Computed values

Within HSE06, cubic LiVIrAl (F-43m, No. 216) is found to have a calculated band gap of 0.74 eV. In the lab, AlN (F-43m) shows a band gap of 5.4 eV (zincblende, indirect). zinc-blende AlN was studied in HSE06, where its calculated band gap equals 4.58 eV. tetragonal CO2 (P42/mnm, No. 136) (at 1 GPa) was studied in DSH, where its calculated band gap equals 11.91 eV. monoclinic Rb2AsGeH (P21/m, No. 11) (on the lattice of Rb2AsSnH) was studied in HSE06, where its calculated band gap equals 0.43 eV. trigonal Ca2MnI6 (P-31m, No. 162) was studied in rev-vdW-DF2, where its calculated band gap equals 1.68 eV. Within BEEF-vdW, tetragonal NpRh2Ge2 (I4/mmm, No. 139) (remark: doubtful: the cell isn't fully relaxed) is found to have a calculated band gap of 0.00 eV. Within HSE06, BeSn2ZnTe4 (C2/m) is found to have a calculated band gap of 0.00 eV. cubic Fe6PtPd (Fm-3m, No. 225) (+1.5% uniaxial strain along [001]) was studied in GGA-PBEsol, where its calculated band gap equals 0.00 eV. trigonal Ca3Zn2Ga (P-3m1, No. 164) (+1% biaxial strain in the (10-10) plane) was studied in GGA-PBEsol, where its calculated band gap equals 0.00 eV. Measurements on unstrained Cu2CdGeS4 (Pmn21) find a band gap of 2.04 eV (powder, external quantum efficiency edge). Within sX-LDA, wurtzite-stannite Cu2CdGeS4 (Pmn21, No. 31) (-0.8% uniaxial strain along [001]) is found to have a calculated band gap of 1.83 eV. Within r²SCAN, Ta3VIr2 (Fmm2) is found to have a calculated band gap of 0.00 eV. hexagonal Ti4InN2S (P-6m2, No. 187) (-2.4% biaxial strain in the (11-20) plane) was studied in WC, where its calculated band gap equals 0.00 eV. Within HSE12, rhombohedral Al5PSb4 (R3m, No. 160) (+1% biaxial strain in the (0001) plane) is found to have a calculated band gap of 1.12 eV. Within r²SCAN, trigonal KFeAlH6 (P312, No. 149) (on the lattice of KOsAlH6) is found to have a calculated band gap of 1.60 eV. trigonal CoNi2CuSn4 (P3m1, No. 156) was studied in r²SCAN, where its calculated band gap equals 0.00 eV. tetragonal FeRh5Ni2 (I4/mmm, No. 139) was studied in r²SCAN, where its calculated band gap equals 0.00 eV. monoclinic Ce3Co2Zn2 (C2/m, No. 12) (at 6 GPa) was studied in r²SCAN, where its calculated band gap equals 0.00 eV. triclinic C20H17N3O3 (P1, No. 1) (at 0.5 GPa) was studied in r2SCAN+D3(BJ), where its calculated band gap equals 3.21 eV. rhombohedral BiNi2GaO6 (R3, No. 146) was studied in PBEsol+DMFT, where its calculated band gap equals 0.72 eV. TiSHCl (R3m) (+0.8% biaxial strain in the (0001) plane) was studied in B1WC, where its calculated band gap equals 2.21 eV. Within HSEsol, tetragonal Cs2NiF4 (I4/mmm, No. 139) is found to have a calculated band gap of 5.85 eV. tetragonal Zr5Se4 (I4/m, No. 87) (+1% uniaxial strain along [110]) was studied in GAM, where its calculated band gap equals 0.00 eV. tetragonal Sc2PtCu2 (I4/mmm, No. 139) was studied in r2SCAN+rVV10, where its calculated band gap equals 0.00 eV. Within r²SCAN, triclinic Cu2ZnSiSSe3 (P1, No. 1) is found to have a calculated band gap of 1.34 eV.